Simulation summary

chalcopyrite CdSiAs2, Mn_Si center, Mn doping level: 10%
functional: r2SCAN meta-GGA
lattice parameter a: 5.910 Å
cell length c: 11.03 Å
average distance from the impurity site to the 4 nearest atoms: 2.426 Å
relative variation of the volume per atom: 0.522 %

scheelite-type BaMoO4 [I41/a]
functional: HSE06 hybrid DFT
lattice parameter a: 5.621 Å
cell length c: 12.81 Å
mass per unit volume: 4.880 g/cc
mean nearest-neighbour distance: 1.927 Å
minimum interatomic distance: 1.759 Å
observed: a = 5.57, c = 12.786 Å (tetragonal), density = 4.975 g/cm³ (scheelite)

CaSnO3 [P21/c]
functional: DFT (PBEsol)
lattice parameter a: 6.403 Å
length of lattice vector b: 5.522 Å
cell length c: 7.309 Å

RhNbSe2Te2 [Pm]
functional: r2SCAN+D3(BJ)
lattice parameter a: 6.142 Å
length of lattice vector b: 3.671 Å
cell length c: 6.380 Å
mass per unit volume: 7.032 g/cc
mean nearest-neighbour distance: 2.578 Å
conventional unit cell angle β: 91.28 degrees

Sn3Pt2 [P63/mmc], Re substituting for Sn (6-fold site), 4.17% Re substitution
functional: DFT (PBEsol)
lattice parameter a: 4.347 Å
cell length c: 12.91 Å
average distance from the impurity site to the 6 nearest atoms: 2.780 Å
relative variation of the volume per atom: -1.092 %

scandium indium aluminum nitride ScIn3AlN5 [Imm2]
functional: HSE06 hybrid DFT
lattice parameter a: 3.429 Å
length of lattice vector b: 3.430 Å
cell length c: 23.99 Å
mass per unit volume: 5.724 g/cc
mean nearest-neighbour distance: 2.074 Å
mean nearest-neighbour (NN) distance of scandium for a coordination number of 4: 2.089 Å

Ti5In2Bi intermetallic [I4/mmm]
functional: r2SCAN meta-GGA
lattice parameter a: 4.209 Å
cell length c: 16.94 Å
mass per unit volume: 7.500 g/cc
mean nearest-neighbour distance: 2.965 Å
minimum interatomic distance: 2.961 Å

Zr2Al3 intermetallic [Fdd2]
functional: r2SCAN meta-GGA
lattice parameter a: 9.591 Å
length of lattice vector b: 13.94 Å
cell length c: 5.568 Å
mass per unit volume: 4.699 g/cc
mean nearest-neighbour distance: 2.734 Å
minimum interatomic distance: 2.637 Å
observed: a = 9.601, b = 13.91, c = 5.578 Å (on the paper's own axes), density = 4.7 g/cm³ (X-ray density)

titanium selenide TiSe3 [P2_1/m]
functional: r2SCAN+D3(BJ)
lattice parameter a: 5.309 Å
length of lattice vector b: 3.548 Å
cell length c: 9.240 Å
mass per unit volume: 5.485 g/cc
mean nearest-neighbour distance: 2.452 Å
conventional unit cell angle β: 97.72 degrees

Sc3RhPd2Ga3 intermetallic [P-62m]
functional: r2SCAN meta-GGA
lattice parameter a: 7.333 Å
cell length c: 3.279 Å

ilmenite-type ZnSnO3 [R-3], Cu substituting for Sn, 1 in 8
functional: r2SCAN meta-GGA
lattice parameter a: 5.260 Å
cell length c: 14.02 Å
average distance from the impurity site to the 6 nearest atoms: 1.976 Å
relative variation of the volume per atom: -1.792 %

KAuCl4 [P21/c], Ge substituting for Au (site 1 of 2), 1 in 4
functional: DFT (PBEsol)
lattice parameter a: 8.515 Å
length of lattice vector b: 6.492 Å
cell length c: 12.18 Å
average distance from the impurity site to the 4 nearest atoms: 2.269 Å
relative variation of the volume per atom: -0.389 %

GaAl2P2Sb [Cm]
functional: r2SCAN meta-GGA
lattice parameter a: 13.34 Å
length of lattice vector b: 4.024 Å
cell length c: 5.700 Å

scandium iron silicide ScFeSi, film, in (100) orientation,, film thickness ~10 Å, plane indexed on the ordered lattice
functional: DFT (PBEsol)
lattice parameter a: 3.837 Å
length of lattice vector b: 12.32 Å
mean nearest-neighbour distance: 2.414 Å
vertical height h between the lowest and highest atoms: 7.689 Å

barium zirconium iron oxide Ba2ZrFeO6 [Fm-3m], Sr_Ba center, 1 in every 6 substituted
functional: DFT (PBEsol)
lattice parameter a: 7.956 Å
average distance from the impurity site to the 12 nearest atoms: 2.790 Å
relative variation of the volume per atom: -0.919 %

SbSe [P-3m1], Cl substituting for Se (site 3 of 3), 1 in 24
functional: r2SCAN+D3(BJ)
lattice parameter a: 4.091 Å
cell length c: 23.15 Å
average distance from the impurity site to the 6 nearest atoms: 3.056 Å
relative variation of the volume per atom: 0.657 %

cubic Pt3Al, Pd_Pt center, 1 in every 24 substituted
functional: r2SCAN meta-GGA
lattice parameter a: 3.888 Å
average distance from the impurity site to the 12 nearest atoms: 2.747 Å
relative variation of the volume per atom: -0.061 %

Mo4S4Se3Te [P1], As_S center (site 1 of 4), 1 in every 8 substituted
functional: r2SCAN+D3(BJ)
lattice parameter a: 3.285 Å
length of lattice vector b: 5.684 Å
cell length c: 13.10 Å
average distance from the impurity site to the 3 nearest atoms: 2.520 Å
relative variation of the volume per atom: -1.143 %

barium palladium germanide BaPd6Ge4 [P-6m2], Si_Ge center (9-fold site), 1 in every 12 substituted
functional: r2SCAN meta-GGA
lattice parameter a: 7.268 Å
cell length c: 4.138 Å
average distance from the impurity site to the 9 nearest atoms: 2.546 Å
relative variation of the volume per atom: -0.596 %

lithium tin oxide Li2SnO3 [Cmc2_1]
functional: DFT (PBEsol)
lattice parameter a: 10.04 Å
length of lattice vector b: 5.599 Å
cell length c: 5.089 Å
mass per unit volume: 4.191 g/cc
mean nearest-neighbour distance: 1.942 Å
minimum interatomic distance: 1.924 Å
observed: Li2SnO3 (β, C2/c): density = 4.98 g/cm³ (single crystal, X-ray density, X-ray diffraction)

uranium iron phosphide UFe2P2 [I4/mmm], Co_Fe center, 1 in every 10 substituted
functional: DFT (PBEsol)
lattice parameter a: 3.748 Å
cell length c: 9.259 Å
average distance from the impurity site to the 4 nearest atoms: 2.217 Å
relative variation of the volume per atom: 0.031 %

Sr2Au2Bi [P4/mbm]
functional: r2SCAN meta-GGA
lattice parameter a: 8.200 Å
cell length c: 4.266 Å
mass per unit volume: 9.009 g/cc
mean nearest-neighbour distance: 3.022 Å
mean nearest-neighbour (NN) distance of bismuth for a coordination number of 4: 3.274 Å

silver manganese telluride Ag4Mn3Te8 [R-3m]
functional: r2SCAN meta-GGA
lattice parameter a: 8.175 Å
cell length c: 21.06 Å

In5Al intermetallic [Fmmm], Ge_Al center, 1 in every 4 substituted
functional: r2SCAN meta-GGA
lattice parameter a: 10.06 Å
length of lattice vector b: 10.07 Å
cell length c: 12.15 Å

Bi2Pt2O7 pyrochlore, Ga_Pt center, 1 in every 8 substituted
functional: r2SCAN meta-GGA
lattice parameter a: 10.39 Å
average distance from the impurity site to the 6 nearest atoms: 2.015 Å
relative variation of the volume per atom: -0.809 %

Ti5Se4 [I4/m], Ru substituting for Ti (7-fold site), 1 in 15
functional: r2SCAN meta-GGA
lattice parameter a: 9.676 Å
cell length c: 3.474 Å
average distance from the impurity site to the 7 nearest atoms: 2.648 Å
relative variation of the volume per atom: -0.703 %

ZrTi4 [C2/m]
functional: r2SCAN meta-GGA
lattice parameter a: 9.393 Å
length of lattice vector b: 4.180 Å
cell length c: 6.642 Å

HfZrBi intermetallic [Pnma], Mg_Bi center, 1 in every 8 substituted
functional: r2SCAN meta-GGA
lattice parameter a: 7.636 Å
length of lattice vector b: 3.864 Å
cell length c: 9.533 Å
average distance from the impurity site to the 9 nearest atoms: 3.034 Å
relative variation of the volume per atom: -0.276 %

niobium manganese sulfide NbMn2S6, 2D form
functional: r2SCAN meta-GGA
lattice parameter a: 3.362 Å
length of lattice vector b: 17.32 Å
vertical height h between the lowest and highest atoms: 2.957 Å

B-V2O5 [C2/c], Ge_V center, 1 in every 8 substituted
functional: r2SCAN meta-GGA
lattice parameter a: 11.98 Å
length of lattice vector b: 4.620 Å
cell length c: 5.288 Å
average distance from the impurity site to the 3 nearest atoms: 1.863 Å
relative variation of the volume per atom: -0.251 %

Pd3Au3Ag intermetallic [P6_3/m]
functional: r2SCAN meta-GGA
lattice parameter a: 7.502 Å
cell length c: 4.703 Å
mass per unit volume: 14.75 g/cc
mean nearest-neighbour distance: 2.787 Å
minimum interatomic distance: 2.782 Å

Ba3NiN2O [P4/mmm], P_O center, 1 in every 4 substituted
functional: r2SCAN meta-GGA
lattice parameter a: 4.110 Å
cell length c: 9.311 Å
average distance from the impurity site to the 6 nearest atoms: 3.022 Å
relative variation of the volume per atom: 4.774 %